DFT results

According to MPB, on r²SCAN+rVV10 with the gap of HSE06, Ruddlesden-Popper Zr2Ba3S7 in No. 139 (remark: the shortest wavelength that was tried) has a minimum wavelength for anomalous GVD in a waveguide of 1108 nm. According to r²SCAN, from the Fermi surface, Ir3Si in No. 140 has a mean plasma frequency of 2.57 eV. At the r²SCAN+D4 level, the (01-12) surface of CdAs2 in P-3m1 shows an electron work function of 3.91 eV. At the DFT-r2SCAN level, CuLi2Sb in No. 216 shows a mass density of 5.30 g/cm^3, an energy relative to the most stable decomposition products of 33 meV per atom and a cohesive energy of the solid of 2.87 eV/atom. According to Boltzmann equation in r²SCAN+U, V2MgO5 in No. 63 (remark: without scattering by spins) has a ratio of maximum to minimum directional lattice thermal conductivity at 300 K from the Boltzmann transport equation with r2SCAN+U of 1.50, a lattice thermal conductivity κl along the lowest-conductivity direction, calculated with r²SCAN+U at 300 K of 4.82 W m⁻¹ K⁻¹ and a r2SCAN+U BTE lattice thermal conductivity κ_lat at 300 K, averaged over x, y and z of 6.32 W m⁻¹ K⁻¹. According to r²SCAN+U, Ni3LiO4 in No. 12 has a MFP above which phonons contribute half of κL at 300 K from the Boltzmann transport equation with r²SCAN+U of 44.9 nm, a four-phonon scattering fraction for heat-carrying modes at 300 K from the Boltzmann transport equation with r2SCAN+U of 9.2 % and a gain in phonon thermal conductivity at 300 K with a single isotope per element (r2SCAN with a Hubbard U) of 1.3 %. At the DFT-r2SCAN level, Ni9Mn2Nb in No. 123 (remark: the magnetic order is undecided) shows a net magnetic moment μ of 0.93 Bohr magnetons per atom. At the DFT-HSE06 level, RbIF4 in No. 140 shows a computed energy band gap of 4.57 eV. According to DFT-PBEsol, NaCl-type scandium monoselenide has a mass density of 5.24 g/cm^3, an energy relative to the most stable decomposition products of 38 meV per atom and a D(EF) of 0.59 per eV per atom. According to DFT-r2SCAN, RuLaSi3 in No. 107 has a V/N of 18.1 Å^3/atom. According to r²SCANh, Nb4Sr5O15 in No. 165 has a computed energy band gap of 4.26 eV. Measurements on Nb4Sr5O15 (P-3c1) find a band gap of 4.04 eV (powder, diffuse reflectance onset). At the DFT-r2SCAN level, rhombohedral nickel subsulphide shows an electrical resistivity due to phonon scattering at 300 K in the direction of highest conductivity, calculated with r²SCAN of 18.03 μΩ-cm, a ratio of the largest to the smallest principal resistivity calculated with r2SCAN of 1.04, a ρph(77 K) from Ziman's formula with r2SCAN of 1.73 μΩ-cm, a temperature coefficient of the phonon-limited resistivity at 300 K in r2SCAN of 0.403 % per K, a r2SCAN Drude scattering time τ at 300 K of 26.6 fs and a r2SCAN plasma frequency of 3.18 eV. At the DFT-r2SCAN level, K3TlTe2O6 in No. 147 shows a computed energy band gap of 3.11 eV. According to DFT-r2SCAN, Mn5Al in C2/m has an enthalpy of formation of -0.12 eV/atom. According to DFT-PBEsol, Ba2ZnGe2O7 in P-421m (temperature: 300) has a phonon thermal conductivity κph in the best heat-conducting direction at 300 K (Boltzmann transport, PBEsol functional) of 2.00 W m⁻¹ K⁻¹, an average lattice thermal conductivity of the isotopically pure crystal at 300 K (BTE, PBEsol) of 1.88 W m⁻¹ K⁻¹, a PBEsol-BTE ratio of four-phonon to total scattering for heat-transporting modes at T = 300 K of 14.9 %, a Λ50 (PBEsol phonon BTE, 300 K) of 35.9 nm, a phonon thermal conductivity in the a direction at 300 K from the BTE with PBEsol force constants of 2.00 W m⁻¹ K⁻¹ and a BTE-calculated LTC parallel to the b axis at 300 K using the PBEsol functional of 2.00 W m⁻¹ K⁻¹. At the time-dependent r²SCAN level, VRaSe3 in No. 36 shows a main EELS peak energy (TDDFT) of 21.8 eV. According to HSE06 with spin-orbit coupling, CdC4O4 in No. 140 has a minimum direct gap minus fundamental gap from HSE06 with spin-orbit coupling of 0.25 eV and a spin–orbit lowering of the HSE06 gap Eg of 0.00 eV. According to r²SCAN+D4, NbHf2Te2 in No. 139 has a G-modulus of 34 GPa and a Young modulus of 84 GPa. At the r²SCAN+rVV10 level, Ag3TeSe4 in No. 65 shows a mass density of 7.30 g/cm^3, an energy relative to the most stable decomposition products of 24 meV per atom, a cohesive energy of the solid of 2.91 eV/atom and a D(EF) of 0.45 per eV per atom. According to Pollmann-Büttner model on r²SCAN+rVV10, with the ions' screening, Sr2H2Te in No. 139 has a direct excitonic binding energy corrected for screening by lattice polarization of 0.0538 eV and a radius of the direct exciton with lattice screening of 12.7 angstrom. At the QSGW with the vertex level, HgYCsSe3 in No. 63 shows a bandgap Eg (QSGW + vertex) of 3.09 eV and a vertex-corrected QSGW direct band gap of 3.09 eV. As measured, it has a band gap of 2.54 eV (orthorhombic, single crystal, (001) face, measured on (001) crystal face) and an optical gap of 2.54 eV (orthorhombic, single crystal, (001) face). At the DFT-r2SCAN level, LuYO4 in No. 8 shows a largest eigenvalue of κ_lat (r2SCAN, phonon BTE, T = 300 K) of 17.88 W m⁻¹ K⁻¹. At the DFT-r2SCAN level, Ni6SiAs in Cmcm shows an enthalpy of formation of -0.28 eV/atom. According to r²SCAN+rVV10, HfSe5 in No. 63 (remark: only rough, in a semimetal) has an ωp,mid/ωp,max (principal values) of 0.74. According to DFT-r2SCAN, AlZnPS in No. 31 (temperature: 300) has a largest eigenvalue of κ_lat (r2SCAN, phonon BTE, T = 300 K) of 18.92 W m⁻¹ K⁻¹, an isotropic average of the lattice thermal conductivity tensor at 300 K without isotopic disorder (phonon Boltzmann equation, r2SCAN meta-GGA) of 18.08 W m⁻¹ K⁻¹, a proportion of heat-carrying phonon scattering due to four-phonon interactions in an r2SCAN BTE calculation at 300 K of 8.1 %, a MFP below which phonons contribute 50% of κ_lat at 300 K (r²SCAN, BTE) of 346.4 nm, a κph,a (300 K, r2SCAN BTE) of 18.92 W m⁻¹ K⁻¹ and a lattice contribution to the thermal conductivity along b at 300 K (Boltzmann transport, r2SCAN meta-GGA) of 16.24 W m⁻¹ K⁻¹. According to DFT-PBEsol, Sc4SiSe3 in No. 139 has a minimum eigenvalue of the electron-phonon resistivity tensor ρe-ph at 300 K of 19.60 μΩ-cm, a ρ_max/ρ_min over crystal directions of 1.60, a resistivity due to phonon scattering at 77 K, calculated with Ziman's formula of 2.77 μΩ-cm, a relative temperature coefficient of the electron-phonon resistivity, d(ln ρ)/dT, at 300 K of 0.378 % per K, an electron mean free time in the Drude model at 300 K of 12.2 fs and a Drude plasma frequency ωp from PBEsol of 4.23 eV. At the DFT-HSE06 level, Ga5AgS8 in No. 81 shows an εs of 9.1. At the r²SCAN+rVV10 level, Cd2HgMgSe4 in No. 121 shows an enthalpy of formation of -0.78 eV/atom. At the DFT-r2SCAN level, Y3AsSe2 in No. 12 shows an enthalpy of formation of -2.00 eV/atom. According to Eliashberg theory (on r²SCAN's linear response, with PBEsol's spin-orbit correction), Hf2Y2N3 in No. 12 has a product λ⟨ω²⟩ of EPC constant and mean square phonon frequency in r2SCAN, with any SOC correction of 461 meV² and an ω_log of 25.9 meV. According to r²SCAN, harmonic, α-Zr5Si4 has a max. phonon freq. (r2SCAN) of 402 cm⁻¹, a lowest phonon frequency at cell-doubling wave vectors from r2SCAN (negative values denote imaginary modes) of 47 cm⁻¹, a ratio of upper to lower edge energy of the lowest-energy phonon gap with the r2SCAN meta-GGA (taken as 1 if gapless) of 1.06 and a CV per unit volume at 298 K (r²SCAN, harmonic) of 1.994 MJ/(m³·K). According to a photodiode's simulation (drift-diffusion, with HSE06's gap and AMSET on r²SCAN's bands), Ga2BaI6 in No. 146 (wavelength: 400, thickness: 2000, diameter: 80, bias: 5, gap: HSE06, bands: semilocal) (remark: for evenly absorbed light, since the calculation absorbs none) has a photodiode f_3dB of 0.13 GHz and a saturation photocurrent per unit area of 22.1 A/cm².